Calculated properties

Crystal	Space group	System	Functional	Result	measured
SrO2	C2/c	at 10 GPa	HSE06	calculated minimum direct band gap 4.526 eV	-
CaFe2O4-type SrSc₂O₄	-	-	HSE06	calculated minimum direct band gap 5.170 eV	-
K2NiF4-type Ca₂SiO₄	-	+1% (100) biaxial strain	HSE06	calculated minimum direct band gap 6.916 eV; energy difference ΔE with respect to the unstrained lattice 2.140 meV per atom; ⟨σ∥⟩ (tension positive) 3.192 GPa	-
AlBN₂	Pmc2₁	-3.6% (100) biaxial strain	optPBE-vdW	calculated minimum direct band gap 4.483 eV	-
Cs₃Ag₃As₂	R3̄m	at the lattice parameters of Cs₃Ag₃P₂	r²SCAN	calculated minimum direct band gap 1.802 eV	-
ordered Ga₀.₂₅Al₀.₇₅N	Cm	-1.5% (001) biaxial strain	ωB97X	calculated minimum direct band gap 10.28 eV	Ga0.25Al0.75N (alloy, wurtzite, P63mc): band gap 5.25 eV (film, 300 K, deep-UV photoluminescence)
Ag₂GaBSSe₃	P1	+2% (001) biaxial strain	DD-RSH-CAM	calculated minimum direct band gap 2.446 eV	-
TiGeSi₂O₈	Immm	-1.6% (001) biaxial strain	HSE06	calculated minimum direct band gap 3.549 eV	-
AgScS2	P-4m2	-	CAM-B3LYP	calculated minimum direct band gap 6.300 eV	-
As2O3	Pnma	-	rVV10	calculated minimum direct band gap 2.342 eV	As2O3 (monoclinic, P21/c): band gap 4.0 eV
Mg₂ZnO₃	I4/mmm	uniaxial ε_[001] = +1.6%, ε⊥ = 0	WC	calculated minimum direct band gap 3.228 eV	-
1T-PtS₂	P3̄m1	shear strain of +2.25% between the [11̄00] and [0001] directions	r2SCAN+D3(BJ)	calculated minimum direct band gap 0.953 eV	-